crystal & symmetry & experimental value & theory & result \\
\hline
YBi$_{3}$O$_{6}$ & Ia$\bar{3}$ & - & HSE06 & calculated smallest direct gap 3.68 eV; calculated electronic band gap E$_{g}$ with SOC included 3.08 eV; ρ 8.22 g cm⁻³; ΔE vs. competing phases 113 meV per atom \\
Sr$_{2}$MgMoN$_{4}$ & I$\bar{4}$ & - & HSE06 & calculated smallest direct gap 3.43 eV \\
MgHg$_{2}$Se$_{3}$ & P3m1 & - & HSE06 & calculated smallest direct gap 0.56 eV \\
dolomite-type SrSn(BO$_{3}$)$_{2}$ & - & - & HSE06 & calculated smallest direct gap 6.29 eV \\
LiGaO2 & Pna21 & optical gap 5.6 eV (at an unstated temperature, on a sample made by ion exchange) & HSE06 & calculated smallest direct gap 5.12 eV \\
WMoTe$_{4}$ & P$\bar{6}$m2 & - & HSE06 & calculated smallest direct gap 1.30 eV \\
lutetium(III) telluride (Lu$_{2}$Te$_{3}$) & Fddd & - & HSE06 & calculated smallest direct gap 1.10 eV; calculated electronic band gap E$_{g}$ with SOC included 0.74 eV \\
RbAg$_{2}$VS$_{4}$ & I$\bar{4}$2m & - & HSE06 & calculated smallest direct gap 0.57 eV \\
Bi$_{2}$SnS$_{4}$ & R$\bar{3}$m & - & HSE06 & calculated smallest direct gap 1.27 eV \\
SnNb2O6 & C2/c & - & HSE06 & calculated smallest direct gap 2.63 eV \\
calcium azide (Ca(N$_{3}$)$_{2}$) & Ccce & - & HSE06 & calculated smallest direct gap 4.36 eV \\
barium titanate (BaTiO$_{3}$) & P4/mbm & BaTiO3 (tetragonal, P4mm): smallest direct gap 3.05 eV (single crystal, 298 K, from k^2 extrapolation, optical absorption edge) & r2SCAN & calculated smallest direct gap 2.76 eV \\
silver zinc phosphate (AgZnPO$_{4}$) & I$\bar{4}$ & - & HSE06 & calculated smallest direct gap 4.43 eV \\
Mg3BiN & Pm-3m & - & HSE06 & calculated smallest direct gap 1.50 eV \\
cesium platinide (Cs$_{2}$Pt) & P6$_{3}$/mmc & - & HSE06 & calculated smallest direct gap 2.59 eV \\
Tl5Se2Cl & P4/ncc & - & HSE06 & calculated smallest direct gap 0.72 eV; calculated electronic band gap E$_{g}$ with SOC included 0.56 eV \\
K$_{8}$Sb$_{2}$S$_{9}$ & P$\bar{3}$m1 & - & r2SCAN & calculated smallest direct gap 1.54 eV \\
Pb2InS2I & P3m1 & - & r²SCAN+rVV10 & calculated smallest direct gap 0.67 eV \\
Cd$_{2}$SeBr$_{2}$ & P$\bar{3}$m1 & - & HSE06+D3 & calculated smallest direct gap 1.81 eV; ρ 6.02 g cm⁻³; ΔE vs. competing phases 24 meV per atom \\
BaSrHfZrO$_{6}$ & F$\bar{4}$3m & - & HSE06 & calculated smallest direct gap 5.01 eV; ρ 6.83 g cm⁻³; ΔE vs. competing phases 25 meV per atom \\
IBrCl$_{2}$ & P$\bar{1}$ & - & HSE06 & calculated smallest direct gap 2.39 eV \\
BaSrPb & Pnma & - & HSE06 & calculated smallest direct gap 0.43 eV \\
La$_{7}$CoI$_{12}$ & P$\bar{1}$ & - & r2SCAN & calculated smallest direct gap 0.20 eV \\
LuTaN$_{2}$ & P6$_{3}$/mmc & - & HSE06 & calculated smallest direct gap 0.71 eV \\
Cs$_{2}$SCl$_{5}$ & P4/mmm & - & HSE06 & calculated smallest direct gap 1.69 eV \\
NaBaAs & P$\bar{6}$2m & - & HSE06 & calculated smallest direct gap 1.39 eV \\
NaBiSe$_{2}$ & I4$_{1}$/amd & - & HSE06 & calculated smallest direct gap 1.05 eV \\
Sc5Ga3O12 & Ia-3d & - & HSE06 & calculated smallest direct gap 5.31 eV \\
NaAlSiS$_{4}$ & I$\bar{4}$ & - & HSE06 & calculated smallest direct gap 5.14 eV \\
Tl$_{2}$YSbS$_{4}$ & P2/m & - & PBE & calculated smallest direct gap 1.05 eV \\
LiSrN & R3m & - & HSE06 & calculated smallest direct gap 2.49 eV \\
In2Te5(I) & Cc & - & HSE06 & calculated smallest direct gap 1.66 eV \\